First-principles data

compound	symmetry	case	experiment	method	remark	result
SrAlSi	P-6m2	-	-	PBEsol	-	softest optical mode frequency at q = 0 (negative if unstable) 116.1 cm^-1
CdCoGaO4	Pnma	-	-	PBE+U	-	atomic volume 10 Å3/atom
ScTaFe2	Fm-3m	-	-	PBEsol	-	E_form -0.2 eV per atom
zirconium nitride	P63/mmc	-	ZrN (fcc metal lattice, Fm-3m): formation enthalpy -365.3 kJ/mol (298 K)	r2SCAN	-	E_form -1.9 eV per atom
Ge2SbGaTe5	P3m1	biaxial ε∥ = +2%, (0001) plane	-	rev-vdW-DF2	doubtful	density of electronic states g(E) within roughly 0.2 eV on either side of the Fermi level 0.252 states/eV per atom
ZrTi2S6	P-3m1	-	-	HSE06	-	calculated VBM–CBM gap 0.8 eV
Rb3Cl2I	P-6m2	-	-	PBE	doubtful: it includes the strain energy of another functional's geometry	E_form -1.8 eV per atom
silicon carbide	P3m1	-	SiC (R3m): volume 10.33 Å³/atom (diffraction)	LDA	-	atomic volume 11 Å3/atom
tellurium	Pm-3m	biaxial ε∥ = +2%, (001) plane	-	rSCAN	doubtful	elastic strain energy 7.915 meV atom⁻¹
Na2CoSnO4	C2/m	-	-	HSE06	-	net magnetization 0.4 μB/atom
La4Ti3O12	R-3	biaxial ε∥ = -0.75%, (0001) plane	unstrained La4Ti3O12 (R-3): volume 12.33 Å³/atom (diffraction)	CHGNet 0.3.0+D3(BJ) (machine-learned potential)	-	atomic volume 12 Å3/atom
CdZnSi2O6	R3	-	-	PBEsol	-	atomic volume 10 Å3/atom
Na6AsPO8	P23	at 2.5 GPa	-	mBJ	-	average electron effective mass 0.74 m0
Hf9Nb	P-6m2	at 10 GPa	-	LDA	-	atomic volume 19 Å3/atom
chalcopyrite BeGeP2	-	-3% [001] uniaxial strain	-	PBEsol	-	average lateral strain 0.872 %
Mo6AgPt	Pm-3	-	-	PET-OMAD-S (machine-learned potential)	-	E_form 0.1 eV per atom
Si7C4Ge3	R3m	biaxial ε∥ = -2.25%, (0001) plane	-	r2SCAN	-	density of electronic states g(E) within roughly 0.4 eV on either side of the Fermi level 0.237 states/eV per atom
Sb	Im-3m	-	-	PBE	doubtful	⟨vF⟩ 13.92 10⁵ m/s; E − E(Pm-3m) 169.1 meV atom⁻¹
B20 cobalt monosilicide	-	-	-	PBE	-	softest optical mode frequency at q = 0 (negative if unstable) 188.0 cm^-1
Mn3Co2NiSi6	Cmmm	-	-	MACE-MPA-0 (machine-learned potential)	-	atomic volume 13 Å3/atom
BiRuO3	R3c	biaxial ε∥ = +0.8%, (0001) plane	-	MACE-MPA-0 (machine-learned potential)	-	elastic strain energy 1.105 meV atom⁻¹; average in-plane stress (tensile positive) 1.726 GPa
Si4GeSn3	P2	+3% [010] uniaxial strain	-	TPSS	-	density of electronic states g(E) within roughly 0.2 eV on either side of the Fermi level 0.038 states/eV per atom
Ni3PdGeSi3	Pm	using the Pt3PdGeSi3 cell parameters	-	LDA	-	mean nearest-neighbor separation 2.372 Å; mean distance between the nickel site and the 10 closest atoms 2.645 Å
SiSe2	I-42d	-	SiSe2 (phase not stated): band gap 2.4 eV	PBEsol	-	calculated VBM–CBM gap 2.4 eV
Hf3Zr2N5	R-3m	using the Hf3Ti2N5 cell parameters	-	PBEsol	-	density of electronic states g(E) within roughly 0.2 eV on either side of the Fermi level 0.292 states/eV per atom
Sn3Si7	Imm2	-	-	HSE06@PBE	doubtful: the step to a band edge, which was taken from another method's bands, may not hold here	calculated VBM–CBM gap 0.8 eV
Ba4CrTaO8	Cmmm	-	-	PBE+U	-	calculated E_CBM − E_VBM over the mesh k-points only (may exceed the true Eg, taken as 0 if below 0.1 eV) 2.82 eV
In2Al3P2As3	R3m	biaxial ε∥ = -1.5%, (11-20) plane	-	RPBE	-	average electron effective mass 0.10 m0
Hf4Ni7Ge6	Im-3m	+3% biaxial strain in the (001) plane	-	SevenNet-0 (machine-learned potential)	-	elastic strain energy 16.13 meV atom⁻¹; average in-plane stress (tensile positive) 5.707 GPa
Cd3ZnSSe3	Pm	biaxially strained by +2.4% in the (001) plane, cell otherwise fixed	-	PBE	-	mean nearest-neighbor separation 2.572 Å; smallest first-neighbour distance of zinc 2.399 Å; longest Zn bond length in the first coordination shell 2.599 Å
ZrSi5N8	I-4	-0.8% [100] uniaxial strain	-	PBE	-	calculated VBM–CBM gap 3.1 eV
Hf2CrGa3	Pbcm	-	-	PBE	-	calculated E_CBM − E_VBM over the mesh k-points only (may exceed the true Eg, taken as 0 if below 0.1 eV) 0.00 eV